PbAl(OH)2F3 (P-1): calculated and measured properties

Density: calculated: r2SCAN+rVV10 5.58 g/cm³; HSE06 hybrid DFT 5.308 g/cm³; DFT (PBE) 5.197 g/cm³ | experiment: 5.36 g/cm³ (artroeite, single crystal, specific gravity); 5.47 g/cm³ (artroeite, single crystal, X-ray cell)
Volume: calculated: r2SCAN meta-GGA 11.01 Å³/atom; DFT (PBE) 11.54 Å³/atom; SevenNet-l3i5 (machine-learned potential) 11.48 Å³/atom; HSE06 hybrid DFT 11.3 Å³/atom; CHGNet 0.3.0 (machine-learned potential) 11.47 Å³/atom; r2SCAN+rVV10 10.76 Å³/atom; DFT (PBEsol) 10.96 Å³/atom | experiment: 11.03 Å³/atom (diffraction)